Calculated properties

| crystal | space group | system | method | result | expt. |
|---|---|---|---|---|---|
| α-Sn | Fd-3m | at 4 GPa | DFT (PBEsol) | lattice constant a 6.369 Å; density 6.105 g/cm³; mean distance to the nearest neighbour 2.758 Å; shortest distance from Sn to its first shell of neighbours 2.758 Å; longest distance from Sn to its first shell of neighbours 2.758 Å; change in volume -7.633 % | Sn (diamond structure, Fd-3m) at ambient pressure: a = 6.489 Å; Sn (diamond, Fd-3m) at ambient pressure: density = 5.765 g/cm³ (293 K) |
| NaYS₂ (sodium yttrium sulfide) | R3̄m | - | DFT (PBEsol) | lattice constant a 3.934 Å; lattice constant c 19.75 Å; density 3.312 g/cm³; mean distance to the nearest neighbour 2.765 Å; shortest distance from Y to its first shell of neighbours 2.722 Å; longest distance from Y to its first shell of neighbours 2.722 Å | a = 3.96 Å (X-ray diffraction) |
| gahnite (zinc aluminate) | - | - | DFT (PBEsol) | lattice constant a 8.098 Å; density 4.586 g/cm³; mean distance to the nearest neighbour 1.923 Å; shortest distance from Al to its first shell of neighbours 1.918 Å; longest distance from Al to its first shell of neighbours 1.918 Å | a = 8.085 Å (gahnite, spinel, 299 K, X-ray diffraction), density = 4.6 g/cm³ (gahnite, specific gravity) |
| Al3P2Sb | I-4m2 | +0.8% biaxial strain in the (001) plane | DFT (PBEsol) | lattice constant a 4.066 Å; lattice constant c 16.90 Å; density 3.146 g/cm³; mean distance to the nearest neighbour 2.443 Å; shortest distance from Sb to its first shell of neighbours 2.610 Å; longest distance from Sb to its first shell of neighbours 2.610 Å | - |